First-principles data

We ran PBEsol on rhombohedral Ba₂TlNbO₆ (R-3) (+0.8% uniaxial deformation along [0001]) (remark: doubtful) and found that its hole effective mass m_h* harmonically averaged over directions is 0.769 m0.

We ran r²SCAN+D3(BJ) on C10H10Cl2CdN6O2 (P-1) (+2.4% biaxial strain in the (001) plane) (remark: doubtful) and found that its hole effective mass m_h* harmonically averaged over directions is 2.799 m0.

When monoclinic Pb₃S₂Te (C2/c) is calculated with AM05, the hole effective mass m_h* harmonically averaged over directions is 0.134 m0.

We ran EV93 on monoclinic BaSr₂Mg₃O₆ (C2) and found that its hole effective mass m_h* harmonically averaged over directions is 3.010 m0.

We ran rVV10 on monoclinic C₁₀H₈N₆ (P2₁/c) (remark: doubtful) and found that its hole effective mass m_h* harmonically averaged over directions is 3.087 m0.

When rhombohedral B₅AlN₄P₂ (R3) (-0.5% (0001) biaxial strain) is calculated with TASK, the hole effective mass m_h* harmonically averaged over directions is 0.645 m0.

When hexagonal SbCl₅ (P6₃/mmc) (pressure: 1.5 GPa) is calculated with vdW-DF-cx, the hole effective mass m_h* harmonically averaged over directions is 3.461 m0.

We ran LAK on trigonal CaBAsO₅ (P3₁21) (remark: doubtful) and found that its hole effective mass m_h* harmonically averaged over directions is 1.472 m0.

When monoclinic C₉H₁₄I₆N₂O₄ (P2₁) is calculated with r²SCAN+D3(BJ) (remark: doubtful), the hole effective mass m_h* harmonically averaged over directions is 3.146 m0.

We ran r²SCAN+D3(BJ) on monoclinic C₃H₃BrN₂O₃ (P2₁/m) (+0.5% (100) biaxial strain) (remark: doubtful) and found that its hole effective mass m_h* harmonically averaged over directions is 2.825 m0.

When tetragonal AlB₄N₅ (I-4m2) is calculated with PBEsol (remark: doubtful), the hole effective mass m_h* harmonically averaged over directions is 0.943 m0.

We ran LDA on K2LiScBr6 (P4/mbm) and found that its hole effective mass m_h* harmonically averaged over directions is 0.948 m0 and its E − E(I4/m ordering) is 49.03 meV atom⁻¹.

When rhombohedral TlRbSn₂O₃ (R-3m) is calculated with rSCAN, the hole effective mass m_h* harmonically averaged over directions is 0.295 m0.

We ran r2SCAN on La3TiO4Cl5 (Pnma) (-2% biaxial strain in the (100) plane) and found that its hole effective mass m_h* harmonically averaged over directions is 0.925 m0, its elastic strain energy is 6.552 meV atom⁻¹ and its mean in-plane stress σ_∥ (positive = tensile) is -2.751 GPa.

When orthorhombic Ta₂O₅ (Pbam) (+2% uniaxial deformation along [100]) is calculated with PBEsol (remark: doubtful), the hole effective mass m_h* harmonically averaged over directions is 5.186 m0.

We ran r2SCAN on orthorhombic Al₄ZrGeS₁₀ (Amm2) (-1% (100) biaxial strain) and found that its hole effective mass m_h* harmonically averaged over directions is 0.582 m0, its elastic strain energy is 1.832 meV atom⁻¹ and its mean in-plane stress σ_∥ (positive = tensile) is -1.374 GPa.

When tetragonal CClN (I4mm) (pressure: 1.5 GPa) is calculated with HSE06+D3 (remark: doubtful), the hole effective mass m_h* harmonically averaged over directions is 1.351 m0.

When rhombohedral Mg₂ZrPbO₆ (R3) (+3% biaxial strain parallel to (0001), zero out-of-plane strain) is calculated with PBEsol (remark: doubtful), the hole effective mass m_h* harmonically averaged over directions is 2.529 m0.

When RbYBiH (R3m) is calculated with TASK (remark: doubtful), the hole effective mass m_h* harmonically averaged over directions is 1.612 m0.

We ran PBEsol+D3 on cubic Cu₂O (Pn-3m) (strained +2.25% in shear between [110] and [001]) and found that its hole effective mass m_h* harmonically averaged over directions is 0.812 m0. Experimentally, unstrained Cu2O (cuprite, Pn-3m) has a hole mass of 0.575 m_e (time-resolved cyclotron resonance).

We ran r2SCAN on orthorhombic Cs₃AuGe₄ (Pmmn) (+1.2% (001) biaxial strain) (remark: doubtful) and found that its hole effective mass m_h* harmonically averaged over directions is 0.460 m0.

When orthorhombic InS (Pnnm) is calculated with PBEsol, the hole effective mass m_h* harmonically averaged over directions is 0.322 m0.

We ran MGGAC on C17H22O5S (P1) (at 6 GPa) and found that its hole effective mass m_h* harmonically averaged over directions is 2.896 m0.

We ran PBEsol on triclinic Ag₂SnSiTe₄ (P1) (+4.5% uniaxial deformation along [010]) (remark: doubtful: the gap is so narrow that the bands may be inverted) and found that its hole effective mass m_h* harmonically averaged over directions is 0.207 m0.